First-principles data

Task: estimate the HSE06 result for the (11$\bar{2}$0) rhombohedral ordered Cd$_{0.5}$Hg$_{0.5}$O surface (R$\bar{3}$m) (5.2 Å film).
Answer: computed minimum direct band gap 2.410 eV

Q: What does HSE06 give for monoclinic Ni$_3$CaSb$_2$ (C2/m) (remark: doubtful: it includes the strain energy of another functional's geometry)?
A: The E$_f$ is -0.4 eV per atom.

Q: What does r2SCAN give for neutral B in an interstitial position in cubic AuIrV$_6$ (Pm$\bar{3}$) (32-atom cell, from the pure elements)?
A: The E$_f$ is 1.7 eV.

Task: estimate the r²SCAN+rVV10 result for trigonal InCu$_2$LaO$_4$ (P$\bar{3}$m1).
Answer: computed VBM–CBM gap 0.7 eV

Q: What does r²SCANh give for a neutral Cu vacancy in orthorhombic Cu$_2$RbBr$_3$ (Cmcm) (24-atom cell)?
A: The computed maximum gap around the Fermi energy is 2.856 eV, the computed E$_{gap}$ (HOMO-LUMO) is 0.238 eV, the cell spin magnetic moment is 1 μ_B and the largest single-site spin moment (m$_{max}$) is 0.167 μ_B.

Q: What does PET-OMAD-S (machine-learned potential) give for the (100) monoclinic ordered InGaS$_{1.5}$Se$_{1.5}$ surface (C2) (19.0 Å film)?
A: The surface energy σ is 0.3 J m⁻².

Task: estimate the r²SCAN+rVV10 result for hexagonal Fe$_3$As (P6$_3$/mmc) (remark: doubtful: it includes the strain energy of another functional's geometry).
Answer: E$_f$ 0.0 eV per atom

Q: What does OFR2 give for a neutral Sb vacancy (site 2 of 3) in triclinic ScSb$_3$Se$_4$Te$_2$ (P1) (30-atom cell)?
A: The computed maximum gap around the Fermi energy is 0.881 eV and the computed E$_{gap}$ (HOMO-LUMO) is 0.000 eV.

Task: estimate the HSE06+D3(BJ) result for orthorhombic CuGeO$_3$ (remark: not the ground state).
Answer: computed maximum gap around the Fermi energy 3.344 eV, computed E$_{gap}$ (HOMO-LUMO) 3.344 eV and largest single-site spin moment (m$_{max}$) 0.775 μ_B
In experiments on it, the band gap is 3.5 eV (orthorhombic chain germanate, optical absorption).

Task: estimate the GAM result for an O substitutional on N (next to 2 Nb and 4 Zr) in tetragonal Nb$_2$TiZr$_2$N$_5$ (I4mm) (1 in 25).
Answer: density of states within about 0.4 eV of the Fermi energy 0.357 states/eV per atom

Q: What does PBEsol give for the (100) tetragonal ZnPtIrZr surface (I$\bar{4}$m2) (6.1 Å film)?
A: The computed VBM–CBM gap is 0.0 eV.

Q: What does PBEsol give for a Pb substitutional on Al in rhombohedral AlCe$_3$C (R$\bar{3}$m) (1 in 7)?
A: The density of states within about 0.4 eV of the Fermi energy is 2.810 states/eV per atom, the spin polarization around the Fermi energy is 27.62 %, the cell spin magnetic moment is 9.364 μ_B and the largest single-site spin moment (m$_{max}$) is 0.349 μ_B.

Q: What does SevenNet-0+D3(BJ) (machine-learned potential) give for a Cl substitutional on Se (next to 3 Ti) in trigonal Sn$_2$TiS$_2$Se$_4$ (P$\bar{3}$m1) (1 in 16)?
A: The ΔE$_{sub}$ is -1.0 eV.

Q: What does HSE06 give for orthorhombic Ru$_2$ScKO$_6$ (Imm2)?
A: The computed VBM–CBM gap is 0.0 eV.

Task: estimate the HISS+SOC result for the (100) tetragonal ordered Ba$_{0.8}$Ca$_{0.2}$F$_2$ surface (I4/m) (9.5 Å film) (remark: doubtful: it includes the strain energy of another functional's geometry).
Answer: surface energy σ 0.9 J m⁻²

Task: estimate the HSE06 result for Mg3Pt12Ge (P4/mmm).
Answer: density of states within about 0.4 eV of the Fermi energy 0.546 states/eV per atom

Q: What does r2SCAN give for orthorhombic In$_3$Mg$_2$Ca$_3$ (Immm)?
A: The computed VBM–CBM gap is 0.0 eV.

Q: What does optB86b-vdW give for a film with its surfaces parallel to the (110) planes of BiSnInMg (about 7 Å thick (on the ordered crystal's own axes))?
A: The density of states within about 0.2 eV of the Fermi energy is 0.561 states/eV per atom.

Q: What does r2SCAN give for the (100) surface of Na2InGaSe4 (I-4) (6.7 Å film)?
A: The surface energy σ is 0.5 J m⁻².

Q: What does HSE06 give for the (010) orthorhombic In$_3$AgAu$_2$YCa$_2$ surface (Amm2) (20.3 Å film)?
A: The work function Φ is 3.1 eV.

Task: estimate the HSE06 result for the (11$\bar{2}$0) rhombohedral VTa$_2$C$_2$ surface (R$\bar{3}$m) (7.7 Å film).
Answer: computed VBM–CBM gap 0.0 eV

Task: estimate the vdW-DF-C09 result for the (11-20) surface of NiAgCu4 (P-3m1) (7.8 Å film).
Answer: magnetic moment per atom 0.0 μB per atom

Q: What does HSE06 give for the (101) tetragonal ordered Li$_2$S$_{0.5}$Se$_{0.5}$ surface (P4/mmm) (13.4 Å film)?
A: The computed minimum direct band gap is 4.142 eV.

Q: What does r²SCAN+D4 give for the (100) surface of La5GaSe4 (I4/m) (9.6 Å film)?
A: The density of states within about 0.2 eV of the Fermi energy is 0.531 states/eV per atom.

Task: estimate the MS2 result for monoclinic AlGa$_3$P$_2$NAs (Pm) (remark: doubtful: it includes the strain energy of another functional's geometry).
Answer: E$_f$ -0.3 eV per atom

Task: estimate the PBEsol result for the (11$\bar{2}$0) rhombohedral Np$_2$NSb surface (R$\bar{3}$m) (10.0 Å film).
Answer: density of states within about 0.2 eV of the Fermi energy 2.745 states/eV per atom and spin polarization around the Fermi energy 80.07 %

Q: What does r²SCAN+D4 give for tetragonal In$_3$AgSb$_2$Te$_2$ (P$\bar{4}$m2)?
A: The E$_f$ is -0.3 eV per atom.

Task: estimate the PBEsol result for a film with its surfaces parallel to the (11$\bar{2}$0) planes of ordered Cs$_{0.8}$K$_{0.2}$H (about 9 Å thick (on the ordered crystal's own axes), with Tl for the outermost Cs).
Answer: electron affinity 2.2 eV

Q: What does r2SCAN give for a neutral V vacancy (site 1 of 2) in HfTiV2O8 (Imm2) (36-atom cell)?
A: The density of states within about 0.4 eV of the Fermi energy is 0.152 states/eV per atom, the spin polarization around the Fermi energy is 63.64 %, the cell spin magnetic moment is 1 μ_B and the largest single-site spin moment (m$_{max}$) is 0.538 μ_B.

Task: estimate the PBEsol result for the (100) surface of Al4PAs2Sb (I-42m) (5.7 Å film).
Answer: electron affinity 4.9 eV

Q: What does r2SCAN give for a S substitutional on As in monoclinic K$_3$BAs$_2$ (C2/c) (1 in 8)?
A: The ΔE$_{sub}$ is -0.4 eV.

Q: What does RS-DDH give for monoclinic Be$_2$CsI$_5$ (C2)?
A: The computed maximum gap around the Fermi energy is 6.118 eV and the computed E$_{gap}$ (HOMO-LUMO) is 6.118 eV.